formula  symmetry  system  functional  remark  result  experiment
CdAl2GeO6  R3  -  SevenNet-l3i5 (machine-learned potential)  -  incompressibility 188 GPa  -
TiTaW6  Pmmm  (001) plane strained biaxially by +1.6%  AM05  -  DOS within ~0.2 eV of EF 0.535 states/eV per atom  -
Mg4Zn3O7  R3m  P = 4 GPa  PBE  -  hole effective mass (harmonic mean over directions) 1.224 m₀  -
SrPbPBr  Pmm2  -  PBEsol  -  frequency of the lowest Γ-point optical mode (negative values denote imaginary frequencies) -29.40 cm-1  -
zinc-blende scandium(III) nitride  F-43m  -  PBE  -  calculated Eg^dir 2.422 eV  ScN (rock-salt, Fm-3m): smallest direct gap = 2.1 eV
trigonal BaSi2  P-3m1  -  LDA  -  DOS within ~0.2 eV of EF 0.342 states/eV per atom; mean Fermi velocity ⟨vF⟩ 5.813 10⁵ m/s  -
Ga2O3 (gallium sesquioxide)  P-3m1  -  AM05  doubtful: it includes the strain energy of another functional's geometry  formation energy from the elements -1.7 eV/atom  Ga2O3 (C2/m): formation enthalpy = -1080 kJ/mol, or -2.24 eV/atom (298 K)
rhombohedral BiFeO3  R3c  at 7.5 GPa  PBE  -  volume per atom 12 A^3/atom  BiFeO3 (R3c) at ambient pressure: volume = 12.40 Å³/atom (10 K, diffraction)
PtCu3  R-3m  -  PBE  -  DOS within ~0.2 eV of EF 0.336 states/eV per atom; mean Fermi velocity ⟨vF⟩ 8.638 10⁵ m/s  -
TaMoS4  P-6m2  -  PBE+D3(BJ)  -  incompressibility 60 GPa  -
Hf2Zr3In  P-6m2  -  LDA  -  DOS within ~0.2 eV of EF 0.898 states/eV per atom  -
ordered Ga0.75Al0.25As  P3m1  (0001) plane strained biaxially by +1.5%  PBEsol  -  out-of-plane strain ε⊥ for the (0001) orientation -0.634 %  -
ordered ReS0.5Se1.5  P-3m1  -  r2SCAN+D3(BJ)  doubtful: it relaxed to a cell whose proportions differ from the given one's by over 8%  formation energy from the elements -0.2 eV/atom  -
Pb2MnS3  C2/m  (100) plane strained biaxially by -0.8%  PBEsol  -  longest S bond length in the first coordination shell 2.942 angstrom; out-of-plane strain ε⊥ for the (100) orientation 0.965 %  -
Sc2InGa3N6  Cm  -  PBE  -  frequency of the lowest Γ-point optical mode (negative values denote imaginary frequencies) -153.2 cm-1  -
MoGeSi  P2_1/m  -  PBE  -  volume per atom 15 A^3/atom  -
cubic strontium titanium trioxide  -  (001) plane strained biaxially by -1.5%  MACE-MPA-0 (machine-learned potential)  -  elastic strain energy 6.305 meV atom⁻¹; ⟨σ∥⟩ (tension positive) -5.659 GPa  -
NbWSSe3  P3m1  -  PBE  doubtful: it includes the strain energy of another functional's geometry  formation energy from the elements -0.7 eV/atom  -
18R-zinc monosulfide  R3m  -0.5% [0001] uniaxial strain  PBEsol  -  average strain perpendicular to the loading direction 0.124 %  -
SnPbSi6  R3m  -  PW91  -  formation energy from the elements 0.2 eV/atom  -
HfTiAs2Br2  -  nanosheet  HSE06  doubtful  ionization potential (IP) 5.6 eV  -
CrNbS2O10  P4  -  PBEsol  -  total magnetic moment per atom 0.2 Bohr magnetons per atom  -
PdCo3  Cmmm  -  PBE  -  total magnetic moment per atom 1.4 Bohr magnetons per atom  -
CuZnAs  F-43m  -  PBEsol  -  Poisson's ratio νH in the Hill approximation 0.421; polycrystalline longitudinal sound velocity 4.026 km/s; transverse elastic wave velocity in the polycrystal 1.487 km/s; θD from elastic constants 197.8 K  -
Mg4CdZnO6  P-3m1  -  HSE06@PBE  -  calculated Eg^dir 3.944 eV  -
Hf3TiNb2N6  C2/m  -  r2SCAN  -  volume per atom 11 A^3/atom  -
Bi2ScFeO6  R3  -  PET-OMat-S (machine-learned potential)  -  frequency of the lowest Γ-point optical mode (negative values denote imaginary frequencies) 81.46 cm-1  -
In2ScAlN4  Cm  -  PET-MAD-S 1.6 (machine-learned potential)  -  frequency of the lowest Γ-point optical mode (negative values denote imaginary frequencies) 106.4 cm-1  -
Li2RhGa  F-43m  -  SevenNet-l3i5 (machine-learned potential)  -  volume per atom 14 A^3/atom  volume = 13.72 Å³/atom (diffraction)
ordered NiGe0.25Si0.75  Pm  (001) plane strained biaxially by -1.6%  PBE  -  cell parameter a 5.166 angstrom; b-axis lattice constant 3.321 angstrom; lattice constant c 5.791 angstrom; D_calc 6.547 g/cc; average nearest-neighbor distance ⟨dNN⟩ 2.293 angstrom; smallest first-neighbour distance of silicon 2.272 angstrom  -
SnGeSi2O8  Imm2  P = 10 GPa  PBEsol  -  CBM effective mass 0.33 m₀  -
ZrTiCu2  P4mm  -  PET-OMat-S (machine-learned potential)  -  volume per atom 16 A^3/atom  -